CrB-type scandium monosilicide (space group Cmcm, No. 63), at 7.5 GPa | r2SCAN | lattice constant a: 3.903 Å | cell parameter along the b axis: 9.700 Å | cell length c: 3.591 Å | mass density: 3.569 g/cm3 | average distance from each atom to its closest neighbor: 2.548 Å | shortest Sc nearest-neighbour distance: 2.710 Å; vs experiment: ScSi (Cmcm): a = 3.988, b = 9.882, c = 3.659 Å (powder, experimental cell quoted from ICSD 42946, on the paper's own axes); ScSi (CrB type, Cmcm) at ambient pressure: density = 3.36 g/cm³
Mo3In (space group Pm-3n) | r2SCAN (remark: without LO-TO splitting) | highest phonon wavenumber at q = 0 (without LO–TO splitting): 240 cm-1
LaZrSbO6 (space group P312) | revTPSS (remark: doubtful: it includes the strain energy of another functional's geometry) | formation enthalpy: -2.7 eV/atom
zinc silicon diarsenide (space group R3m, No. 160), -2% biaxial strain in the (11-20) plane | SG4 | volume per atom: 21 Å3/atom